Benchmark for orthorhombic Ba2SiO4

Highest zone-center phonon (calculated without LO-TO splitting). Calculations give 946 cm⁻¹ with r2SCANh, 964 cm⁻¹ with r2SCAN0 and 933 cm⁻¹ with r2SCAN. Measurements give 910 cm⁻¹ (powder, Raman).

Formation energy. Calculations give -3.343 eV/atom with LDA, -3.115 eV/atom with PBE0, -3.145 eV/atom with vdW-DF-cx, -3.078 eV/atom with PBEsol, -3.264 eV/atom with r2SCAN, -2.98 eV/atom with PBE, -3.092 eV/atom with HSE06, -3.191 eV/atom with optB86b-vdW, -3.29 eV/atom with SCAN, -3.101 eV/atom with BEEF-vdW, -3.217 eV/atom with MACE-MPA-0+D3(BJ) (machine-learned potential), -2.978 eV/atom with SevenNet-l3i5 (machine-learned potential), -3.252 eV/atom with LAK and -3.022 eV/atom with SevenNet-0 (machine-learned potential). Measurements give -549.03 kcal/mol, or -3.4012 eV/atom (formation enthalpy, 298 K) and -2284.9 kJ/mol, or -3.383 eV/atom (formation enthalpy, 298 K).